{"compound": "ordered CsI0.25Br0.75", "space_group": "Im-3m", "method": "PBEsol", "low-frequency dielectric constant": 8.8}
{"compound": "w-boron nitride", "space_group": "P6_3mc", "system": "pressure: 8 GPa", "method": "PET-OMAD-S (machine-learned potential)", "V/N [Å³/atom]": 5.8, "experimental value": "BN (F-43m) at ambient pressure: volume = 5.91 Å³/atom (diffraction)"}
{"compound": "Al3BN4", "space_group": "P-43m", "method": "HSE06@PBE", "calculated electronic band gap [eV]": 4.67}
{"compound": "cubic gallium antimonide", "system": "(001) plane strained biaxially by +2%, remaining dimensions unchanged", "method": "PBE+SOC", "ΔE vs. the undeformed cell [meV/atom]": 6.861, "avg. in-plane stress (+ = tension) [GPa]": 1.850}